Within DFT-r2SCAN, sodium hydroxide [I41md] is found to have a V/N of 9.4 Å³/atom. In experiments on NaOH (P21/m), the volume is 10.98 Å³/atom (diffraction).